orthorhombic W3V2Ta (Cmmm) was studied in SevenNet-l3i5 (machine-learned potential), where its volume equals 15.7 A^3/atom.
rhombohedral ZnSiAs2 (R3m) was studied in PBEsol+D3(BJ), where its calculated electronic band gap equals 0.00 eV. Experiment gives ZnSiAs2 (I-42d) a band gap of 1.7 eV.
InAlPAs (P3m1) was studied in PBE (remark: without LO-TO splitting), where its highest-frequency Γ mode without LO–TO splitting equals 362 cm-1.
Nb (at 4 gigapascals) was studied in PBEsol, where its calculated electronic band gap equals 0.00 eV. In the lab, Nb (Im-3m) at ambient pressure shows a band gap of 0 eV (a metal, no gap).
monoclinic GaB4P5 (Cm) was studied in LAK, where its direction-averaged hole mass mh (harmonic mean) equals 0.314 mₑ.
Within SevenNet-l3i5 (machine-learned potential), tetragonal Au2K3Rb3O2 (P-4m2) is found to have a second-order elastic constant C44 of 7.93 GPa.
hexagonal Cu3Te2Se (P-6m2) was studied in PBE, where its volume equals 24.9 A^3/atom.
Within PBE, rhombohedral AlGaO3 (R32) ((10-10) plane strained biaxially by -2.4%) is found to have a lattice parameter c of 13.05 angstrom, a mass density of 5.258 g/cc, an average nearest-neighbor distance of 1.882 angstrom, a min. Ga–1NN distance of 1.902 angstrom, a first-shell Ga bond distance (max.) of 2.136 angstrom and an εzz (z normal to the (10-10) plane) of 1.828 %.
Within PBE+D3(BJ), trigonal ordered Ga0.25Al0.75N (P3m1) ((0001) plane strained biaxially by -0.5%) is found to have a calculated electronic band gap of 3.53 eV. Experimentally, Ga0.25Al0.75N (alloy, P63mc) has a band gap of 5.2 eV (film, doped, 295 K, photoluminescence).
Within PBE+D3(BJ), ZrTiS2Se2 (P3m1) is found to have a formation enthalpy of -1.37 eV per atom.
cubic TaRuBa2O6 (Fm-3m) was studied in PBE, where its volume equals 13.6 A^3/atom.
tetragonal HfSi5N8 (I-4) was studied in HSE06, where its calculated electronic band gap equals 4.71 eV.
cubic LiPF4 (P-43m) was studied in PET-MAD-S 1.6 (machine-learned potential), where its lowest zone-center optical phonon frequency (negative if imaginary) equals -238.8 cm-1.
hexagonal ScTlS2 (P6_3/mmc) ((0001) plane strained biaxially by -1%) was studied in GW (G0W0@PBEsol), where its calculated electronic band gap equals 1.32 eV. Experiment gives unstrained ScTlS2 (P63/mmc) a band gap of 1.51 eV (optical).
Within PET-OMAD-S (machine-learned potential), rhombohedral Ag2Sb (R-3m) is found to have a second-order elastic constant C44 of 28.70 GPa, a polycrystalline Poisson's ratio ν (Hill average) of 0.382, a longitudinal sound velocity vl (polycrystalline) of 3.459 km s⁻¹, a polycrystalline transverse sound velocity of 1.513 km s⁻¹ and a ΘD (elastic) of 187.3 K.
Within PBE, LaLuO3 (P3m1) (at 16 GPa) (remark: without LO-TO splitting) is found to have a highest-frequency Γ mode without LO–TO splitting of 557 cm-1.